At the SevenNet-0 (machine-learned potential) level, CsSc3Au2Te6 (C2/m) shows a V/N of 31.4 Å^3/atom.
At the rev-vdW-DF2 level, Cd1 S1 Se1 Sn1 (Pm, No. 6) (biaxial ε∥ = +3%, (001) plane) shows a V/N of 25.3 Å^3/atom.
According to PBEsol, C2 Cr1 Ta1 (R-3m, No. 166) (without spin polarization) has a V/N of 9.6 Å^3/atom.
Experiment gives SbO2 (Pna21) a volume of 12.83 Å³/atom (diffraction). At the MACE-MPA-0 (machine-learned potential) level, antimony(III,V) oxide (P4₂/mnm, No. 136) shows a V/N of 13.9 Å^3/atom.
According to GFN1-xTB (tight binding), Ge3 Sn1 (P-4m2, No. 115) has a V/N of 26.1 Å^3/atom.
At the SevenNet-l3i5 (machine-learned potential) level, Co1 Ge1 Pt1 Si1 (Pmc2₁, No. 26) shows a V/N of 14.4 Å^3/atom.
At the SevenNet-0+D3(BJ) (machine-learned potential) level, titanium orthosilicate (F-43m, No. 216) (biaxial ε∥ = +0.75%, (001) plane) shows a V/N of 20.8 Å^3/atom.
At the LDA+U level, copper aluminum telluride (P3m1, No. 156) shows a V/N of 26.9 Å^3/atom.
According to MACE-MPA-0 (machine-learned potential), Ba2 O6 Sc1 Ta1 (Pmm2, No. 25) (biaxial ε∥ = -2%, (010) plane) has a V/N of 14.2 Å^3/atom.
Measurements on Ca2 Co1 O7 Si2 (P-421m) find a volume of 12.80 Å³/atom (diffraction). At the PBE level, Ca2 Co1 O7 Si2 (P-42₁m, No. 113) (ferromagnetically ordered) shows a V/N of 13.1 Å^3/atom.
According to SevenNet-0+D3(BJ) (machine-learned potential), Al2 As2 Ga1 P1 (Cm, No. 8) has a V/N of 21.9 Å^3/atom.
According to PBE, MgLaScO4 (I4mm) has a V/N of 12.6 Å^3/atom.
According to LAK, tetragonal double perovskite Sr2CdWO6 (I4/m) (at 10 GPa) has a V/N of 13.2 Å^3/atom.
At the rigid-ion Morse (force field) level, Ba1 O6 Sr1 Ti1 Zr1 (F-43m, No. 216) (biaxial ε∥ = +1%, (001) plane) shows a V/N of 13.6 Å^3/atom.
At the rev-vdW-DF2 level, iodine trifluoride (Cmc2₁, No. 36) (remark: doubtful) shows a V/N of 17.8 Å^3/atom.
At the MACE-MPA-0 (machine-learned potential) level, C2 Ta1 Zr1 (R-3m, No. 166) (-1% [0001] uniaxial strain) shows a V/N of 12.0 Å^3/atom.